First-principles data

Crystal	Space group	Case	experiment	Theory	Calculated E_g^dir [eV]
BaCaOS	No. 160	-	-	DFT (PBE)	2.632
InAlP2	No. 115	-1.5% biaxial strain in the (001) plane	Al0.5In0.5P (alloy, F-43m): smallest direct gap = 2.61 eV (film, 6e+17 carriers per cm³, p-type cladding layer in laser structure, photoreflectance)	rSCAN	2.155
SnSi3S8	No. 5	+3.6% shear strain between [010] and [001]	-	HSE06 hybrid DFT	3.342
WMoS2Se2	-	sheet, +0.8% biaxial strain in its plane	-	DFT (PBE)	1.531
AlN	-	sheet, +1.6% uniaxial strain along a shortest lattice vector	-	PBE0@PBE	5.490
CdMgSSe	P3m1	-	-	WC	1.482
Ga3P2As	No. 44	-	-	PBE+D3	1.098
LaYAl2O6	No. 155	-1.2% uniaxial strain along [0001]	-	revPBE	4.667
4H-SiC	No. 186	started as P63mc	SiC (cubic, F-43m): smallest direct gap = 6.0 eV (300 K)	HSE06@PBE	4.408
Sr2PbZrO6	No. 123	-	-	HSE06@PBE	2.794
Zn5HgTe6	No. 156	-	-	HSE06@PBE	1.522
Ba3ZrTi2O9	No. 25	+3.6% biaxial strain in the (001) plane	-	DFT-LDA	2.275
beta-Si3N4	P63/m	-1% uniaxial strain along [0001]	unstrained Si3N4 (γ, spinel, Fd-3m): band gap = 5.05 eV	HSE06 hybrid DFT	6.152
GaAl3O6	No. 146	-	GaAl3O6 (alloy, R-3c): band gap = 7.88 eV (film, XPS energy-loss onset)	DFT (PBEsol)	4.563
MgZnO2	Cm	+1.5% uniaxial strain along [010]	MgZnO2 (alloy, P63mc): band gap = 4.5 eV (film)	DFT (PBE)	1.775
Ge2InSbTe5	No. 8	-	-	TASK	0.586
Zr2GeSiO8	Cmm2	on the lattice of Zr2TiSiO8	-	RPBE	2.515
NaAgIn2S4	No. 12	at 2 GPa	-	PW91	1.139
Sr2ScTaO6	No. 148	-	-	PBE0	5.965
Cu2BrI	Pmc21	on the lattice of Cu2ClI	-	HSEsol	2.328
TiSn3S8	No. 166	+2% uniaxial strain along [1-100], other dimensions held	-	HSE06 hybrid DFT	1.403
GeSi2N4	No. 9	+0.5% uniaxial strain along [010]	-	HSE06@PBE	4.809
HfO2	P42/nmc	+2% biaxial strain in the (001) plane, other dimensions held	unstrained HfO2 (monoclinic, P21/c): smallest direct gap = 5.61 eV (powder, 300 K, diffuse reflectance)	GW (G₀W₀@PBE)	5.865
Mg2SSe	No. 31	-	-	DFT (PBEsol)	2.724
Ga2AlP3	No. 156	-	-	DFT-LDA	1.855
AuBiO2	No. 156	-	-	HSE06@PBE	2.065
ZnBi2Te4	-	freestanding sheet, on the lattice of MnBi2Te4	-	HSE06 hybrid DFT	1.595
TaIrO4	No. 14	at 20 GPa	-	r2SCAN+D3(BJ)-ATM	1.077
PtP2SnSe6	No. 5	-	-	DFT-LDA	0.693
ScGaN2	P3m1	-	-	LDA+SOC	2.196
Al2SiO5	C2/c	-	Al2SiO5 (Pnma): band gap = 9.1 eV (single crystal, XPS valence edge plus core-level electron energy loss onset)	HSE06@PBE	7.940
Sn2Ge2SSe2Te	No. 6	at 3 GPa	-	DFT-LDA	0.252